DFT results

DFT (PBEsol) gives neutral antisite Na on the Cr sublattice (Na_Cr) in sodium chromium oxide (No. 12) (32-atom cell, from the pure elements) a formation enthalpy of 1.64 eV. DFT (PBE) predicts that the (110) surface of Ru2IrNi2Al5 (P4mm) (8.4 Å film) (remark: doubtful: it includes the strain energy of another functional's geometry) has an E_surf of 1.93 J/m^2. DFT (PBE) predicts that HfWN2(11-20) (No. 187) (7.4 Å film) has an average nearest-neighbor distance of 2.125 Å, a film thickness measured between the outermost atomic centers of 6.044 Å and a separation of the closest pair of atoms of 2.013 Å. In experiments on SnO2 (P42/mnm), the electron affinity is 4.8 eV. r2SCAN meta-GGA predicts that tin(IV) oxide(10-10) (No. 152) (7.6 Å film) has an E_vac − E_CBM of 5.43 eV. vdW-DF gives an atomically thin sheet of antimony(III) bromide (No. 12) (2 layers) a cleavage energy of 0.19 J/m^2. LAK gives the (11-20) surface of AlBAs2 (R3m) (5.5 Å film) an E_vac − E_VBM of 4.41 eV. DFT (PBE) predicts that rhenium(0001) (No. 194) (11.2 Å film) has a near-Fermi-level density of states (DOS, window half-width ≈ 0.2 eV) of 0.601 states/eV per atom. AM05 predicts that a neutral Ti vacancy (V_Ti) (next to 4 Ge and 6 Si) in TiGeSi (No. 22) (36-atom cell) has a near-Fermi-level density of states (DOS, window half-width ≈ 0.4 eV) of 0.433 states/eV per atom. PBE+D3 predicts that InGaO3(0001) (No. 148) (9.4 Å film) has an E_vac − E_CBM of 4.58 eV. PET-OMat-S (machine-learned potential) predicts that ZrPtSi2 (No. 26) (remark: doubtful: it relaxed to a cell whose proportions differ from the given one's by over 8%) has a V/N of 16.9 Å³/atom. rev-vdW-DF2 predicts that germanium carbide (No. 187) has a ΔH_f of 0.83 eV/atom. As measured, InSe (R3m) has a hole mass of 0.73 m_e (3-layer polytype, in the basal plane, photoluminescence of acceptor levels). optB88-vdW gives gamma-indium(II) selenide (No. 160) a hole conductivity effective mass (directional harmonic mean) of 0.114 m0.